Calculated properties

Sc3CI5 (P-1) by r2SCAN+rVV10 -> scandium 3d occupation number per atom 1.8, centroid of the occupied Sc 3d PDOS (E_VBM = 0) -3.05 eV, carbon 2p occupation number per atom 3.3, iodine 5p occupation number per atom 5.3, centroid of the occupied I 5p PDOS (E_VBM = 0) -3.89 eV
CsTbSnI6 (P312) by r2SCAN+rVV10 -> closest Tb–I contact distance 3.04 Å, closest Sn–I contact distance 3.16 Å, closest Cs–I contact distance 3.75 Å
SrZnOS (Cmc21, orthorhombic) by r2SCAN shifted to the HSE06 gap -> absorption threshold for vertical transitions at α = 1 μm⁻¹ 3.83 eV, calculated excess of the optical onset over the energy gap 0.03 eV, absorption threshold for vertical transitions at α = 10 μm⁻¹ 4.75 eV, α at 589 nm (direct transitions only) 0.00 per μm, ideal PCE at 0.5 μm absorber thickness (direct transitions only) 0.2 %
Mn3AlC (Pm-3m, cubic) by DFT (r2SCAN) -> reflectance at 450 nm 45 %, reflectance at 550 nm 49 %, reflectance at 633 nm 51 %, reflectance at 650 nm 52 %
CsTlRuO4 (I-4, tetragonal) by r2SCAN+rVV10 -> Bader partial charge averaged over Cs sites 0.89 e, Bader partial charge averaged over Tl sites 0.82 e, Bader partial charge averaged over Ru sites 2.06 e, Bader partial charge averaged over O sites -0.94 e
NaGeTaO5 (C2/c, monoclinic) by DFT (r2SCAN) -> average atomic basin volume of sodium from Bader analysis 8.8 Å^3, average atomic basin volume of germanium from Bader analysis 7.8 Å^3, average atomic basin volume of tantalum from Bader analysis 8.9 Å^3, average atomic basin volume of oxygen from Bader analysis 15.5 Å^3
Na3ScTi2Se6 (C2/m) by hybrid DFT (HSE06) -> calculated direct band gap 1.81 eV
PaNbMoO6 (P-31c, trigonal) by hybrid DFT (HSE06) -> calculated direct band gap 1.12 eV
VPdGa2 (P4/mmm, tetragonal) by DFT (r2SCAN) -> worst-axis ρ_0λ 24.3 ×10⁻¹⁶ Ω m²
TaP2Se6 (R3, rhombohedral) by r2SCAN+rVV10 -> Ta 5d PDOS at E_F (states/eV/Ta atom) 1.47, P 3p PDOS at E_F (states/eV/P atom) 0.16, Se 4p PDOS at E_F (states/eV/Se atom) 0.21
Fe3O2(BO3) (P2/m) by r2SCAN+U -> max. atomic-sphere spin moment m_s 4.01 μ_B; vs experiment: Fe3O2(BO3) (low-temperature charge-ordered ludwigite, doubled c, Pnma): ordered moment = 2.74 μB (for Fe, 10 K, neutron powder diffraction)
LiSrN (P42/mmc, tetragonal) by r2SCAN+SOC -> SOC-induced valence-band spin splitting 0.00 meV, valence-band spin-splitting coefficient α 0.00 eV Å, spin splitting Δ_CB 0.00 meV, coefficient α of the linear-in-k spin splitting in the conduction band 0.00 eV Å